First-principles data

tetragonal Cs₂TcBr₄I₂ in I4/mmm, (101) slab, 12.4 Å film | rev-vdW-DF2 | theoretical energy band gap 0.00 eV
trigonal intermetallic CoAu₂CuSn₄ in P3m1, (112̄0) slab, 10.3 Å film | MS1 | theoretical energy band gap 0.00 eV
monoclinic PtPdTeSe₃ in Pc, (010) slab, 6.0 Å film | DFT-HSE06 | theoretical energy band gap 0.00 eV
CsClF6 in R-3, (11-20) surface, 15.8 Å film | HSEsol | theoretical energy band gap 4.43 eV
MgO2 in Pa-3 | DFT (LDA) | theoretical energy band gap 4.02 eV [measured: MgO2 (Pa-3): optical gap = 4.41 eV (nanostructure, UV-Vis absorption)]
tetragonal intermetallic PdPt₃Au₂Zn₂ in I4mm | r2SCAN+SOC | theoretical energy band gap 0.00 eV
orthorhombic MnSbSe₂Br in Pnma, (001) slab, 12.7 Å film | DFT (LDA) (remark: not the ground state) | theoretical energy band gap 0.22 eV
lanthanum ruthenium antimonide (LaRu₂Sb₂), (101) film, about 8 Å thick (on the ordered crystal's own axes), with As for the outermost Sb | DFT-r2SCAN | theoretical energy band gap 0.00 eV
NiAgCu2In2 in P3m1, (11-20) surface, 4.4 Å film | HISS | theoretical energy band gap 0.00 eV
BaTa2S6 in C2/m | DFT-HSE06 | theoretical energy band gap 2.00 eV
monoclinic Cd₅STe₄ in Cm | DFT-HSE06 | theoretical energy band gap 1.39 eV
Ta5Cu in P-1 | HSE12s | theoretical energy band gap 0.00 eV
intermetallic Au₂Cu₃Al₂, (001) film, about 13 Å thick (on the ordered crystal's own axes) | HISS | theoretical energy band gap 0.00 eV
monoclinic CdBiS₂Cl in C2/m | DFT-PBEsol | theoretical energy band gap 1.73 eV
Y4HfZr2O12 in P-1 | DFT-HSE06 | theoretical energy band gap 5.79 eV
orthorhombic intermetallic Re₃PtFe₄ in Fmm2 | DFT-HSE06 | theoretical energy band gap 0.00 eV